Computed values

ScCrO3 [R3c], spins alternating (0001) planes / PBE+U / maximum spin magnetic moment on a single atom 2.744 Bohr magnetons [experimental value: ScCrO3 (Pnma): ordered moment = 2.7 μB (for Cr, at 1.5 K, by neutron diffraction, on a powder)]
LiMnRhO4 [Imma], uniaxial [100] strain of +1% / r²SCAN / maximum spin magnetic moment on a single atom 2.909 Bohr magnetons
LiBiCr4O8 [Imm2] / GGA-PBEsol / maximum spin magnetic moment on a single atom 2.308 Bohr magnetons
chromic chloride, two-dimensional (2D) nanosheet / GGA-PBE / maximum spin magnetic moment on a single atom 2.637 Bohr magnetons
SrCaFe2O6 [P4/mmm] / GGA-PBEsol / maximum spin magnetic moment on a single atom 2.831 Bohr magnetons
lithium manganese(II) phosphate [Pnma] / PBE+U / maximum spin magnetic moment on a single atom 4.553 Bohr magnetons [experimental value: ordered moment = 4.29 μB (for Mn)]
Ge2MoCrTe6, two-dimensional (2D) nanosheet, isotropic in-plane strain of +2% / r²SCAN / maximum spin magnetic moment on a single atom 3.130 Bohr magnetons
Eu2Pd2Al [Fdd2] / PBE+U / maximum spin magnetic moment on a single atom 6.750 Bohr magnetons
MnCrGaO4 [Imma] / PBE+U / maximum spin magnetic moment on a single atom 4.520 Bohr magnetons
CuZnSn4O10 [Amm2] / PBEsol+U / maximum spin magnetic moment on a single atom 0.713 Bohr magnetons
rutile manganese(IV) oxide, -2.4% biaxial strain parallel to (001) / GGA-PBEsol (remark: doubtful: differences from other cells or methods may come from unequal k-meshes, smearings or other settings) / maximum spin magnetic moment on a single atom 2.107 Bohr magnetons [experimental value: unstrained MnO2 (rutile, P42/mnm): ordered moment = 2.34 μB (for Mn, neutron scattering)]
Ir3NiO6 [Cmmm] / PBE+U / maximum spin magnetic moment on a single atom 1.780 Bohr magnetons
CoCuRh4O8 [F-43m], -2.25% uniaxial deformation along [001], cell otherwise fixed / GGA-PBEsol / maximum spin magnetic moment on a single atom 2.366 Bohr magnetons / uniaxial stress (tension positive) -5.618 GPa
Sr2NbRuO6 [I4/m] / r²SCAN / maximum spin magnetic moment on a single atom 0.819 Bohr magnetons
Cs3CoBr5 [I4/mcm], +1% biaxial strain in the (001) plane / rSCAN / maximum spin magnetic moment on a single atom 2.460 Bohr magnetons
RbMo2NiO7 [P2/c] / r²SCAN / maximum spin magnetic moment on a single atom 1.680 Bohr magnetons
nickel(II) chromate [Cmcm], +1% uniaxial deformation along [100], cell otherwise fixed / r²SCAN / maximum spin magnetic moment on a single atom 1.590 Bohr magnetons / strain energy per atom 0.702 meV/atom / uniaxial stress (tension positive) 2.400 GPa
HfTiV2O8 [Cmm2] / r²SCAN / maximum spin magnetic moment on a single atom 1.045 Bohr magnetons
CsNiVF6 [Imma] / r²SCAN / maximum spin magnetic moment on a single atom 1.840 Bohr magnetons
KNiHf2F11 [C2/m] / PBE+U / maximum spin magnetic moment on a single atom 1.860 Bohr magnetons
CsCdFeF6 [Imma] / r²SCAN / maximum spin magnetic moment on a single atom 4.270 Bohr magnetons
β-titanium(III) bromide, +3.6% biaxial strain parallel to (0001) / GGA-PBE / maximum spin magnetic moment on a single atom 0.171 Bohr magnetons
Mg3FeSi2O8 [Pmc21], +2% biaxial strain in the (001) plane / PBEsol0 / maximum spin magnetic moment on a single atom 3.694 Bohr magnetons
VS2, sheet / GGA-PBEsol (remark: doubtful: the smearing may have much effect on the result) / maximum spin magnetic moment on a single atom 0.819 Bohr magnetons
CuZn5O6 [Cm] / HSE / maximum spin magnetic moment on a single atom 0.786 Bohr magnetons
Rb4NiCr2O6 [C2/m] / r²SCAN / maximum spin magnetic moment on a single atom 2.790 Bohr magnetons
manganese monotelluride [P63/mmc], +1.2% biaxial strain parallel to (0001) / GGA-PBEsol / maximum spin magnetic moment on a single atom 3.914 Bohr magnetons / strain energy per atom 1.435 meV/atom / mean biaxial stress (tension positive) 0.938 GPa [experimental value: unstrained MnTe (NiAs type, P63/mmc): ordered moment = 5 μB (for Mn)]
MnCoSi2O6 [C2/c] / r²SCAN / maximum spin magnetic moment on a single atom 4.570 Bohr magnetons
nickel [Fm-3m], magnetic ordering: ferromagnetic / GGA-PBE / maximum spin magnetic moment on a single atom 0.649 Bohr magnetons [experimental value: Ni (Fm-3m): ordered moment = 0.62 μB (for Ni, neutron scattering)]
CdI2-type manganous iodide, external pressure of 2 GPa / HSE (remark: not the ground state) / maximum spin magnetic moment on a single atom 4.506 Bohr magnetons [experimental value: MnI2 (CdI2 type, P-3m1) at ambient pressure: ordered moment = 4.6 μB (for Mn, helimagnetic phase)]
MgNiGeO4 [Imma] / r²SCAN / maximum spin magnetic moment on a single atom 1.660 Bohr magnetons
SbFeAl2O6 [R3] / PBE+U / maximum spin magnetic moment on a single atom 4.260 Bohr magnetons